Calculated properties

## α-CsCl
r2SCAN+rVV10 results
elastic shear modulus: 12.9 GPa
modulus of elasticity: 32.2 GPa
Poisson coefficient: 0.25
density: 4.10 g cm⁻³
B: 21.2 GPa
universal elastic anisotropy (AU): 0.05
experiment: shear modulus = 10 GPa, Young's modulus = 25 GPa (cubic, 293 K, polycrystal average from single-crystal data), Poisson's ratio = 0.27, density = 3.99 g/cm³ (CsCl structure, 295 K), bulk modulus = 18.2 GPa (295 K, average of room-temperature measurements in Landolt-Börnstein)

## La2MgGa3Al4 in P-4m2
r2SCAN results
⟨q_Bader⟩(La): 1.33 e
⟨q_Bader⟩(Mg): 1.46 e
⟨q_Bader⟩(Ga): -1.80 e
⟨q_Bader⟩(Al): 0.32 e

## Sr2NiCu3Sn4 in P-4m2
r2SCAN results
density: 6.84 g cm⁻³

## RbNa3Pa4O12 in Im-3
r2SCAN results
electron density-of-states effective mass: 4.3 m_e
300 K effective density of conduction-band states NC: 2.3e+20 cm^-3
splitting between the lowest and second-lowest conduction bands: 0.13 eV
hole effective mass: 1.5 m_e
density-of-states mass md* for holes: 3.5 m_e
valence band effective density of states Nv at 300 K: 1.6e+20 cm^-3

## Pt2AuAl4 in C2/m
r2SCAN results
CIELAB lightness: 79
a* value: 2
color parameter b*: -1
chroma in the CIE L*a*b* colour space: 2

## Zr2TeS3 in C2/m
r2SCAN+rVV10 results
centroid of the occupied S 3p PDOS (E_VBM = 0): -3.60 eV

## Y5Ni2As in I4/mcm
r2SCAN results
unscreened Drude ħω_p: 2.03 eV
smallest principal value of unscreened ħω_p: 1.88 eV
lowest volume plasmon energy Ep: 13.81 eV
localized surface plasmon resonance quality factor −ε1/ε2 at 633 nm: 0.06
total solar absorptance of an opaque surface: 45 %
visible transmittance T_vis at a film thickness of 10 nm: 32 %

## K3Tb3PaS8 in R-3m
r2SCAN+rVV10 results
in-plane (ab) electron effective mass: 0.83 m_e
electron effective mass me* along the c direction: 0.91 m_e

## K2Na2ZnAs2 in R-3m
r2SCAN+rVV10 results
ab-plane hole mass: 3.2 m_e
hole effective mass along the c axis: 4.1 m_e

## 3R beta-CuSCN in R3m
r2SCAN results
electron density-of-states effective mass: 6.4 m_e
300 K effective density of conduction-band states NC: 4.1e+20 cm^-3
splitting between the lowest and second-lowest conduction bands: 1.34 eV
hole effective mass: 0.87 m_e
density-of-states mass md* for holes: 1.6 m_e
valence band effective density of states Nv at 300 K: 5.3e+19 cm^-3

## LiV2Se4 in C2/m
r2SCAN results
zz component of the Li electric-field-gradient tensor in its principal axis system: -0.05 ×10²¹ V/m²
EFG asymmetry parameter η at the Li site: 0.89
absolute value of eQV_zz/h at the lithium nucleus: 0.052 MHz
frequency of the uppermost Li NQR line: 0.029 MHz
zz component of the V electric-field-gradient tensor in its principal axis system: 3.01 ×10²¹ V/m²
EFG asymmetry parameter η at the V site: 0.87

## Na2CdF4 in Pbam
r2SCAN results
mean atomic volume: 13.4 A^3/atom

## MoN2F5 in Immm
r2SCAN+U+rVV10 results
elastic stiffness C11: 175 GPa
elastic stiffness C12: 6.4 GPa
elastic stiffness C13: 5.0 GPa
elastic stiffness C22: 15.3 GPa
elastic stiffness C23: 3.3 GPa
elastic stiffness C33: 18.2 GPa

## NaVTeO5 in P21/c
r2SCAN results
mean atomic volume: 13.8 A^3/atom
experiment: volume = 13.89 Å³/atom (293 K, diffraction)

## CrV2O7 in Pa-3
r2SCAN+U shifted to the HSE06 gap results
n∞: 2.42
electronic contribution to the dielectric constant: 5.85
refractive index at a wavelength of 589 nm: 3.37
lowest photon energy with direct absorption coefficient α_dir ≥ 1 μm⁻¹: 2.01 eV
theoretical E_onset − Eg: 0.07 eV
lowest photon energy with direct absorption coefficient α_dir ≥ 10 μm⁻¹: 2.01 eV

## Li6TeS2 in I4/mmm
r2SCAN results
mean atomic volume: 17.7 A^3/atom

## W3O8 in Pbam
r2SCAN+U results
theoretical energy band gap: 0.00 eV

## Ba3Ag2Au in Cmmm
r2SCAN results
Ba-5d N(EF) per eV per Ba atom: 1.21
Ag-4d N(EF) per eV per Ag atom: 0.036
Au-5d N(EF) per eV per Au atom: 0.061

## CaZrPt2 in P4/mmm
r2SCAN results
R(450 nm): 46 %
R(550 nm): 46 %
R(633 nm): 56 %
R(650 nm): 58 %

## SrPd2O4 in I41/a
HSE06 results
maximum absolute local magnetic moment on Pd (atomic-sphere integration): 0.48 μ_B
maximum absolute local magnetic moment on O (atomic-sphere integration): 0.21 μ_B

## BaSr4Pt in C2/c
r2SCAN results
B0: 13 GPa

## LiNiIrO4 in Imma
r2SCAN+U results
electron band mass: 0.60 m_e

## Er5Tl3 in I4/mcm
r2SCAN results
interband part of Im ε(ω) at a photon energy of 3 eV: 9.2
interband part of Im ε(ω) at a photon energy of 5 eV: 9.3

## ZrTeSe in P3m1
r2SCAN+rVV10 results
interband part of Im ε(ω) at a photon energy of 3 eV: 4.3
interband part of Im ε(ω) at a photon energy of 5 eV: 11

## Sc5GeS4 in I4/m
r2SCAN results
C_abs/V of a small sphere in water (400–700 nm): 19 μm²/μm³
C_abs/V of a small sphere in water (700–1350 nm): 20 μm²/μm³

## In3Bi in P4/mmm
r2SCAN+rVV10 results
theoretical energy band gap: 0.00 eV

## Cs2RbNdF6 in P21/c
r2SCAN results
effective hole mass parallel to b: 7.9 m_e
hole effective mass along the a axis: 8.0 m_e
effective mass of holes along c*: 16 m_e

## Ba2RhCu3Sb4 in P-4m2
r2SCAN results
Ba-5d N(EF) per eV per Ba atom: 0.32
Rh-4d N(EF) per eV per Rh atom: 0.83
Cu-3d N(EF) per eV per Cu atom: 0.086
Sb-5s N(EF) per eV per Sb atom: 0.034
Sb-5p N(EF) per eV per Sb atom: 0.35

## TiPdZn6 in Amm2
r2SCAN results
Ti-3d N(EF) per eV per Ti atom: 1.32
Pd-4d N(EF) per eV per Pd atom: 0.20
Zn-3d N(EF) per eV per Zn atom: 0.009

## Sr2CePaO6 in P21/c
r2SCAN results
ΔE to next VB (same spin): 0.00 eV

## C11H18N2O2 in P-1
r2SCAN+rVV10 results
mean atomic volume: 7.9 A^3/atom

## BiCu2O4 in I41/a
r2SCAN shifted to the HSE06 gap results
theoretical E_onset − Eg: 0.05 eV
lowest photon energy with direct absorption coefficient α_dir ≥ 10 μm⁻¹: 1.63 eV
absorption coefficient at 589 nm from direct transitions: 39 per μm
ideal solar cell efficiency for a 0.5 μm thick absorber with direct absorption only: 30.5 %